First-principles data

r2SCAN predicts that orthorhombic Pb2SnSe3 (Immm) (remark: without LO-TO splitting) has a top optical phonon of 130 cm-1.

PBE0@PBE gives a sheet of ZrSe2 (+2.4% uniaxial strain along a shortest lattice vector, other dimensions held) a theoretical smallest direct gap of 2.669 eV.

Tersoff (force field) predicts that Ge3Si (P-6m2) (+2% uniaxial strain along [0001]) has an energy relative to the unstrained cell of 4.283 meV/atom and a uniaxial stress, positive in tension of 3.092 GPa.

PBE predicts that tetragonal Ba2Fe2OS2F2 (I4/mmm) (-3.6% uniaxial strain along [001]) has a net moment of 0.87 μB/atom.

AM05 predicts that Na2Sn2O5 (P4/mmm) (remark: doubtful) has a density of states within about 0.2 eV of the Fermi level of 0.064 states/eV per atom.

r2SCAN gives WTiS4 (Imma) (at 20 GPa) (remark: doubtful: the average over energy may be far from the value at the Fermi level itself, and can even change the other way) a density of states within about 0.4 eV of the Fermi level of 0.412 states/eV per atom.

PW91 gives rock salt sodium bromide (+3% biaxial strain in the (001) plane) a volume of 28.5 Å³/atom. As measured, unstrained NaBr (Fm-3m) has a volume of 26.65 Å³/atom (305 K, diffraction).

PET-OMat-S (machine-learned potential) gives rhombohedral LuNbC2 (R-3m) a lowest optical phonon at the zone centre (negative if imaginary) of 122.3 cm⁻¹.

LAK predicts that cubic LaNiO3 has a density of states within about 0.2 eV of the Fermi level of 0.238 states/eV per atom.

PBEsol predicts that tetragonal hafnium zirconate (P-4m2) has a static permittivity of 55.3. In the lab, Hf0.5Zr0.5O2 (orthorhombic Pca2_1 (ferroelectric), Pca21) shows a static permittivity of 32 (film, 10 nm, 300 K, capacitance-electric field measurement).

PBEsol predicts that orthorhombic AlIn2GaAs2Bi2 (Pmm2) has a shear modulus (Hill average) of 22.05 GPa, a Young's modulus (Hill average) of 57.41 GPa, a Poisson's ratio (Hill average) of 0.302, a longitudinal speed of sound in a polycrystal of 3.531 km/s, a transverse speed of sound in a polycrystal of 1.882 km/s and an elastic Debye temperature of 201.9 K.

r2SCAN predicts that SrPbSn2O6 (I-42m) has a theoretical smallest direct gap of 2.636 eV.

PBEsol predicts that Ge2HfZrO6 (P4mm) has an energy of formation of -2.38 eV/atom.

PBE predicts that orthorhombic Hg2ZnSeTe2 (Imm2) has an energy of formation of -0.28 eV/atom.

PBEsol predicts that cubic HfZr3C4 (Pm-3m) has a volume of 12.6 Å³/atom.

r2SCAN gives monoclinic HfVO4 (Pc) (-3% biaxial strain in the (001) plane) a longest distance from O to its first shell of neighbours of 2.238 Å and a strain normal to the (001) plane of 2.831 %.